Formula  Symmetry  Case  Theory  Remark  Result  experiment
Pt2Al intermetallic  P6_3/mmc, hexagonal  -  LDA  doubtful: it includes the strain energy of another functional's geometry  energy of formation -0.82 eV/atom  Pt2Al (Pmma): formation enthalpy = -264 kJ/mol, or -0.9121 eV/atom (quoted from the de Boer 1988 and Pretorius 1991 compilations)
LiBO2  P21/c  at 4 GPa  PBEsol  -  volume 8.3 Å³/atom  LiBO2 (P21/c) at ambient pressure: volume = 9.26 Å³/atom (diffraction)
CaMgCo2Al8  Cmmm  +2% biaxial strain in the (001) plane, other dimensions held  PBE  -  density of states within about 0.4 eV of the Fermi level 0.303 states/eV per atom; energy relative to the unstrained cell 7.410 meV/atom; mean in-plane stress, positive in tension 3.232 GPa  -
In2S (diindium sulfide)  Pn-3m, cubic  -  PET-MAD-S 1.6 (machine-learned potential)  without LO-TO splitting  top optical phonon 164 cm-1  -